First-principles data

crystal  space group  method  result  experiment
K3UN3  Amm2  the learned potential PET-OMATPES, at its own relaxed structure and not DFT's  volume in a learned potential, at its own relaxed structure 22.17 Å³ per atom; formation energy in a learned potential, at its own relaxed structures -0.547 eV per atom; energy above rivals in a learned potential, at its own relaxed structures 176 meV per atom  -
CuB2O4  P21/c  the learned potential PET-MAD, at its own relaxed structure and not DFT's  volume in a learned potential, at its own relaxed structure 9.19 Å³ per atom; formation energy in a learned potential, at its own relaxed structures -1.965 eV per atom; energy above rivals in a learned potential, at its own relaxed structures 67 meV per atom  CuB2O4 (I-42d): volume 8.90 Å³/atom (diffraction)
Os4TiP2  P42/mnm  the learned potential PET-MAD, at its own relaxed structure and not DFT's  volume in a learned potential, at its own relaxed structure 14.52 Å³ per atom; formation energy in a learned potential, at its own relaxed structures -0.225 eV per atom; energy above rivals in a learned potential, at its own relaxed structures 311 meV per atom  -
UFeRbO5  C2  the learned potential PET-OMATPES, at its own relaxed structure and not DFT's  volume in a learned potential, at its own relaxed structure 16.30 Å³ per atom; formation energy in a learned potential, at its own relaxed structures -2.552 eV per atom; energy above rivals in a learned potential, at its own relaxed structures 55 meV per atom  -
Cu2La2BaO6  I4/mmm  the learned potential PET-MAD, at its own relaxed structure and not DFT's  volume in a learned potential, at its own relaxed structure 13.90 Å³ per atom; formation energy in a learned potential, at its own relaxed structures -2.482 eV per atom; energy above rivals in a learned potential, at its own relaxed structures 32 meV per atom  -
SrCaHgAs  P4/nmm  the learned potential PET-MAD, at its own relaxed structure and not DFT's  volume in a learned potential, at its own relaxed structure 27.33 Å³ per atom; formation energy in a learned potential, at its own relaxed structures -0.904 eV per atom; energy above rivals in a learned potential, at its own relaxed structures 176 meV per atom  -
WVC2  P3m1  the learned potential PET-OMATPES, at its own relaxed structure and not DFT's  volume in a learned potential, at its own relaxed structure 9.70 Å³ per atom; formation energy in a learned potential, at its own relaxed structures -0.302 eV per atom; energy above rivals in a learned potential, at its own relaxed structures 66 meV per atom  -
Ag4PdNdAs2  Pmmn  the learned potential PET-OMat, at its own relaxed structure and not DFT's  volume in a learned potential, at its own relaxed structure 19.47 Å³ per atom; formation energy in a learned potential, at its own relaxed structures -0.429 eV per atom; energy above rivals in a learned potential, at its own relaxed structures 43 meV per atom  -
Tl2Cu2SiSe4  C2  the learned potential PET-MAD, at its own relaxed structure and not DFT's  volume in a learned potential, at its own relaxed structure 23.37 Å³ per atom; formation energy in a learned potential, at its own relaxed structures -0.417 eV per atom; energy above rivals in a learned potential, at its own relaxed structures 28 meV per atom  -
LaSrRaI7  C2/m  the learned potential PET-MAD, at its own relaxed structure and not DFT's  volume in a learned potential, at its own relaxed structure 76.82 Å³ per atom; formation energy in a learned potential, at its own relaxed structures -1.856 eV per atom  -
Cr4K3O12  R3  the learned potential PET-OMATPES, at its own relaxed structure and not DFT's  volume in a learned potential, at its own relaxed structure 15.81 Å³ per atom; formation energy in a learned potential, at its own relaxed structures -2.065 eV per atom; energy above rivals in a learned potential, at its own relaxed structures 47 meV per atom  -
Sc2Gd4O9  C2/m  the learned potential PET-OMATPES, at its own relaxed structure and not DFT's  volume in a learned potential, at its own relaxed structure 13.39 Å³ per atom; formation energy in a learned potential, at its own relaxed structures -3.747 eV per atom; energy above rivals in a learned potential, at its own relaxed structures 30 meV per atom  -
PtFeNa2O5H  C2  the learned potential PET-OMATPES, at its own relaxed structure and not DFT's  volume in a learned potential, at its own relaxed structure 10.74 Å³ per atom; formation energy in a learned potential, at its own relaxed structures -1.318 eV per atom; energy above rivals in a learned potential, at its own relaxed structures 28 meV per atom  -
Gd8C8Br3  Pmm2  the learned potential PET-OMATPES, at its own relaxed structure and not DFT's  volume in a learned potential, at its own relaxed structure 20.28 Å³ per atom; formation energy in a learned potential, at its own relaxed structures -0.790 eV per atom; energy above rivals in a learned potential, at its own relaxed structures 43 meV per atom  -
NaCl  R3m  the learned potential PET-MAD, at its own relaxed structure and not DFT's  volume in a learned potential, at its own relaxed structure 33.98 Å³ per atom; formation energy in a learned potential, at its own relaxed structures -2.008 eV per atom; energy above rivals in a learned potential, at its own relaxed structures 95 meV per atom  NaCl (Fm-3m): volume 21.99 Å³/atom (293 K, diffraction), formation enthalpy -411 kJ/mol (298 K, thermochemical table)
CuNa4O2I2  Fmmm  the learned potential PET-MAD, at its own relaxed structure and not DFT's  volume in a learned potential, at its own relaxed structure 23.06 Å³ per atom; formation energy in a learned potential, at its own relaxed structures -1.276 eV per atom; energy above rivals in a learned potential, at its own relaxed structures 77 meV per atom  -
MnSbF8  P-1  the learned potential PET-OMATPES, at its own relaxed structure and not DFT's  volume in a learned potential, at its own relaxed structure 13.02 Å³ per atom; formation energy in a learned potential, at its own relaxed structures -2.564 eV per atom; energy above rivals in a learned potential, at its own relaxed structures 30 meV per atom  -
V3CrO5F  P1  the learned potential PET-OMATPES, at its own relaxed structure and not DFT's  volume in a learned potential, at its own relaxed structure 10.37 Å³ per atom; formation energy in a learned potential, at its own relaxed structures -2.576 eV per atom; energy above rivals in a learned potential, at its own relaxed structures 24 meV per atom  -
Zn4SiB2S9  P1  the learned potential PET-MAD, at its own relaxed structure and not DFT's  volume in a learned potential, at its own relaxed structure 18.04 Å³ per atom; formation energy in a learned potential, at its own relaxed structures -0.721 eV per atom; energy above rivals in a learned potential, at its own relaxed structures 76 meV per atom  -
NaCaLaSb2  Cmc21  the learned potential PET-MAD, at its own relaxed structure and not DFT's  volume in a learned potential, at its own relaxed structure 31.20 Å³ per atom; formation energy in a learned potential, at its own relaxed structures -1.108 eV per atom; energy above rivals in a learned potential, at its own relaxed structures 81 meV per atom  -
NiCaC2N2  Cm  the learned potential PET-OMATPES, at its own relaxed structure and not DFT's  volume in a learned potential, at its own relaxed structure 16.74 Å³ per atom; formation energy in a learned potential, at its own relaxed structures -0.321 eV per atom; energy above rivals in a learned potential, at its own relaxed structures 350 meV per atom  -
Tc2U3Si5B4  P4/mmm  the learned potential PET-OMATPES, at its own relaxed structure and not DFT's  volume in a learned potential, at its own relaxed structure 13.94 Å³ per atom; formation energy in a learned potential, at its own relaxed structures -0.381 eV per atom; energy above rivals in a learned potential, at its own relaxed structures 175 meV per atom  -
Be7Os6Ni8B8  Fm-3m  the learned potential PET-OMATPES, at its own relaxed structure and not DFT's  volume in a learned potential, at its own relaxed structure 9.10 Å³ per atom; formation energy in a learned potential, at its own relaxed structures -0.200 eV per atom; energy above rivals in a learned potential, at its own relaxed structures 167 meV per atom  -
Sn2Cu15K2  P-3  the learned potential PET-MAD, at its own relaxed structure and not DFT's  volume in a learned potential, at its own relaxed structure 18.87 Å³ per atom; formation energy in a learned potential, at its own relaxed structures 0.066 eV per atom; energy above rivals in a learned potential, at its own relaxed structures 148 meV per atom  -